DFT results

crystal & symmetry & case & method & result & measured \\
\hline
Ga$_2$ZnSiAs$_4$ & I-42m, no. 121 & (102) face & r²SCAN & ionisation energy 5.22 eV & - \\
GaLa$_2$Te & Cmcm, no. 63 & neutral vacant Te site, μ_Te at the Te-rich limit & r²SCAN+rVV10 & formation energy E$_f$ 4.38 eV & - \\
CoTc$_5$ & Cmmm, no. 65 & - & r²SCAN & volume 13.6 A^3/atom & - \\
Ti$_5$ZrC$_6$ & C2/m, no. 12 & - & r²SCAN & crystal elongation from the Wulff construction 1; equilibrium morphology flatness 1; fraction of the Wulff shape covered by the predominant {hkl} family 67 %; weighted surface energy of the Wulff shape 1.724 J/m^2; formation energy at a particle size of 5 nm -0.768 eV atom⁻¹; degree of sphericity of the equilibrium crystal habit 0.81 & - \\
FeCoSi2 & P21 & (210) surface & r²SCAN & specific surface energy 2.22 J/m^2 & - \\
V$_3$Sr$_2$O$_9$ & Cc, no. 9 & - & r²SCAN & total magnetic moment per atom 0.00 μ_B/atom & - \\
Pt$_4$U & Imma, no. 74 & - & r²SCAN & density ρ 19.28 g/cm3; energy relative to competing phases 4 meV atom⁻¹; crystal binding energy relative to isolated atoms 6.36 eV atom⁻¹; DOS at E$_F$ 0.66 per eV per atom & - \\
CsCl-type GaNi & - & - & GGA-PBEsol & volume 11.9 A^3/atom & volume = 12.09 Å³/atom (diffraction) \\